DFT results

orthorhombic Mn₃IrSi (No. 19) by GGA-PBE → volume 13.3 Å³ per atom
tetragonal V₅Cu (No. 123) by SevenNet-l3i5 (machine-learned potential) (remark: without LO-TO splitting) → highest zone-center phonon frequency 221 cm⁻¹
Ca2Ir3As4 (P4mm), -0.75% uniaxial strain along [001] by GGA-PBEsol → volume 18.6 Å³ per atom
ZrGeO4 (I41/a), -0.5% biaxial strain in the (001) plane by TM → mean electron effective mass 1.03 electron masses
DyCu2Sn2 (I4/mmm) by PET-OMat-S (machine-learned potential) (remark: without LO-TO splitting) → highest zone-center phonon frequency 202 cm⁻¹
cubic Sr₂ScAuS₆ (No. 225) by r²SCAN → density 4.359 g/cm³, mean distance to the nearest neighbour 2.612 Å, lattice constant a 9.756 Å, mean distance from the Sr site to its 12 nearest neighbours 3.450 Å
Cd4ZnO5 (R3m), at 8 GPa by GGA-PBEsol → volume 14.4 Å³ per atom
tetragonal ordered Ga₀.₅In₀.₅P₀.₅As₀.₅ (No. 119) by MACE-MPA-0 (machine-learned potential) → energy relative to the Pmm2 order 5.527 meV/atom
monoclinic K₃BBi₂ (No. 15) by r²SCAN → formation energy -0.18 eV per atom
rhombohedral Nb₂Co₃Ag₂ (No. 160) by r²SCAN → volume 15.1 Å³ per atom
Na5CuO2Te (P4/mmm) by WC (remark: doubtful: it includes the strain energy of another functional's geometry) → formation energy -1.07 eV per atom
Cu2CdGeS4 (P1) by r²SCAN → formation energy -0.51 eV per atom
tetragonal Zn₂LaSi₂ (No. 123) by PET-OMAD-S (machine-learned potential) (remark: without LO-TO splitting) → highest zone-center phonon frequency 417 cm⁻¹
CdSiO3 (P21/c), +1% uniaxial strain along [010] by HSE → calculated band gap 4.41 eV [experimental value: unstrained CdSiO3 (P21/c): band gap 5.1 eV (powder, 10 K, synchrotron UV-VUV luminescence excitation edge)]
TiSn3S8 (P3m1) by r2SCAN+D3(BJ) → hole mass (harmonic mean over directions) 1.431 m_e
K2O (R-3m), on the lattice of Tl2O by r2SCAN+D3(BJ) (remark: doubtful: the gap is so narrow that the bands may be crossed or inverted) → calculated smallest direct gap 0.091 eV
cubic VPb (No. 198) by BEEF-vdW → density of states within about 0.2 eV of the Fermi level 0.925 states/eV per atom
cubic SnTe by HSE12 → calculated smallest direct gap 0.306 eV [experimental value: band gap 0.3 eV (0 K)]
monoclinic Co₂Rh₃Pt₂ (No. 12) by PET-OMat-S (machine-learned potential) → bulk modulus 160 GPa
monoclinic Ti₂ZrSnS₈ (No. 10) by evGW0@r2SCAN → calculated smallest direct gap 1.544 eV
monoclinic ordered PtSi₀.₂₅Ge₀.₇₅ (No. 6), biaxially strained by -1% in the (100) plane by GGA-PBEsol → volume 15.7 Å³ per atom
tetragonal Bi₂RuFeO₆ (No. 123) by LDA+SOC → density of states within about 0.2 eV of the Fermi level 0.634 states/eV per atom, largest spin moment on one atom 3.219 μB, largest orbital moment on one atom, in size 0.075 μB
monoclinic ordered In₀.₃₇₅Ga₀.₅Al₀.₁₂₅As (No. 6), biaxially strained by +1% in the (010) plane by HSE → calculated smallest direct gap 0.570 eV
MgZrCuRh (P-42m) by MACE-MPA-0 (machine-learned potential) → formation energy -0.41 eV per atom
Ni3HgAlGa (Pmmm), +0.5% biaxial strain in the (001) plane by MACE-MPA-0 (machine-learned potential) → volume 13.4 Å³ per atom
sellaite (MgF₂), biaxially strained by +3% in the (110) plane by r²SCAN → static dielectric constant 5.7 [experimental value: unstrained MgF2 (P42/mnm): static permittivity 5.5]
monoclinic ordered HgSnP₁.₅Sb₀.₅ (No. 5) by MACE-MPA-0 (machine-learned potential) (remark: without LO-TO splitting) → highest zone-center phonon frequency 295 cm⁻¹
tetragonal Zr₄CuIn₃ (No. 123), using the Zr₄AuIn₃ cell parameters by GGA-PBEsol → calculated band gap 0.00 eV
orthorhombic Ru₂Cu₇ (No. 71) by r²SCAN → formation energy 0.08 eV per atom
monoclinic ordered Mg₀.₂₅Cd₀.₇₅HfN₂ (No. 5) by r²SCAN → hole mass (harmonic mean over directions) 1.520 m_e
triclinic C₆H₄F₈N₂O₆ (No. 2) by r2SCAN+rVV10 (remark: doubtful) → hole mass (harmonic mean over directions) 5.037 m_e
C7H5Br2NO2 (P-1), -2% uniaxial strain along [001] by rVV10 (remark: doubtful) → mean electron effective mass 5.27 electron masses